Compound; Symmetry; Method; Calculated energy band gap [eV]; measured
O6TiW2; #58; r²SCAN+U; 0.94; -
Al3Mg3N5; #166; HSE; 2.57; -
AlCOY; #186; HSE; 2.20; -
ClF; Cmc21; HSE; 3.80; -
MgGeO3; P21/m; DD-RSH-CAM with spin-orbit coupling; 6.99; MgGeO3 (Pbca): optical gap 5.68 eV (polycrystal, 295 K, diffuse reflectance)
VW; #227; r²SCAN; 0.00; -
FeGaNiO4; #74; r²SCAN+U; 2.07; -
Ni3O8SnTe; #166; r²SCAN+U; 0.00; -
mercury sulfide; #15; r²SCAN+rVV10; 1.61; HgS (P3221): band gap 2.0 eV
As9F; R3; HSE; 2.16; -
AsCdNa; #62; r²SCAN+rVV10; 0.11; -
magnesium telluride; #194; HSE; 1.56; MgTe (phase not stated): band gap 3.5 eV (approximate)